DFT results

In2AuCl3 (P-3m1), at 3 GPa by HSEsol => calculated band gap 1.40 eV
tetragonal HfZrGe2O8 (I-4) by HSE06@PBE => calculated band gap 6.09 eV
trigonal MgCdZnO3 (P3m1) by GW (G0W0 from PBE) => calculated band gap 2.41 eV
TiTaNb2Co8 (R3m) by r2SCAN => calculated band gap 0.00 eV
tetragonal ErNbO4 (I-4m2) by HSE06 => calculated band gap 0.00 eV
Ag2ClI (R-3m) by LDA => calculated band gap 0.23 eV
monoclinic HfTiI8 (P2), +1% uniaxial deformation along [010] by PBE+D3(BJ) => calculated band gap 1.00 eV
monoclinic Ge3Si3N8 (C2), +1% (010) biaxial strain by PBE0@PBE => calculated band gap 5.09 eV
monoclinic CsInSe3 (P2_1/c) by WC => calculated band gap 1.32 eV
cubic perovskite PbSnO3 by HSE06 => calculated band gap 3.11 eV; vs experimental value: PbSnO3 (Fd-3m): band gap = 2.8 eV (powder, UV-vis diffuse reflectance)
orthorhombic BN (Fmm2) by HSE06 => calculated band gap 4.60 eV; vs experimental value: BN (hexagonal, P63/mmc): band gap = 6.4 eV (approximate)
β-SiBr4, +1.5% (100) biaxial strain, out-of-plane dimension fixed by r2SCAN+D4 => calculated band gap 4.65 eV
orthorhombic YSc2In2N5 (Imm2), -1% (001) biaxial strain by HSE06 => calculated band gap 1.99 eV
cubic K3MoF6 (Fm-3m), pressurized to 5 GPa by HSE06@PBE => calculated band gap 3.19 eV
hexagonal La4P2Te3 (P-6m2) by PBEsol (remark: doubtful: so small a gap may close between the k-points) => calculated band gap 0.02 eV
trigonal TiSnS4 (P-3m1), +2.4% (0001) biaxial strain by GW (G0W0 from PBE) => calculated band gap 1.08 eV
monoclinic MnAu (C2/m), -1.5% (100) biaxial strain by PBE => calculated band gap 0.00 eV; vs experimental value: unstrained MnAu (phase not stated): band gap = 0 eV (metallic, no gap)
cubic Ag2O (Pn-3m) by revPBE+D3(BJ) (remark: doubtful: so small a gap may close between the k-points) => calculated band gap 0.09 eV; vs experimental value: band gap = 1.4 eV (direct, approximate)
tetragonal MoFeCuIn (P4mm) by WC => calculated band gap 0.00 eV
monoclinic PdPtCo2O4 (C2/m), +2% uniaxial deformation along [001] by PBE => calculated band gap 0.00 eV
SnSe2, atomically thin sheet, +1.2% in-plane biaxial strain by PBE => calculated band gap 0.83 eV
orthorhombic In2AlN3 (Cmc2_1), -0.8% (100) biaxial strain by HSE06 => calculated band gap 1.97 eV
TaMoS4 (P-6m2), +3% biaxial strain in the (0001) plane by PBE => calculated band gap 0.00 eV
Mn2Ta2O7 (Fd-3m), +1.6% biaxial strain in the (001) plane by HSE06 (remark: not the ground state) => calculated band gap 3.25 eV
trigonal GeBiSb3Te7 (P3m1) by r2SCAN => calculated band gap 0.26 eV
BaAg2SnS4 (I222), +1% biaxial strain in the (001) plane, other dimensions held by PBE0@PBE => calculated band gap 2.10 eV; vs experimental value: unstrained BaAg2SnS4 (orthorhombic, I222): band gap = 1.88 eV (single crystal)
orthorhombic YInAlN3 (Imm2) by LDA => calculated band gap 1.29 eV
hexagonal Ta2Nb3N5 (P-6m2), -2.25% (0001) biaxial strain by PBEsol => calculated band gap 0.00 eV
orthorhombic Zn2SnSe2Te (Imm2) by PBEsol => calculated band gap 0.00 eV
tetragonal CuIn5Se8 (P-42m), +2% (001) biaxial strain by HSEsol => calculated band gap 1.00 eV; vs experimental value: CuIn5Se8 (P-42m): band gap = 1.32 eV (film)
monoclinic Al4As3Sb (Cm), +4.5% (010) biaxial strain, out-of-plane dimension fixed by LDA => calculated band gap 0.52 eV
tetragonal KLaTi2O6 (P4/mmm) by r2SCAN => calculated band gap 2.36 eV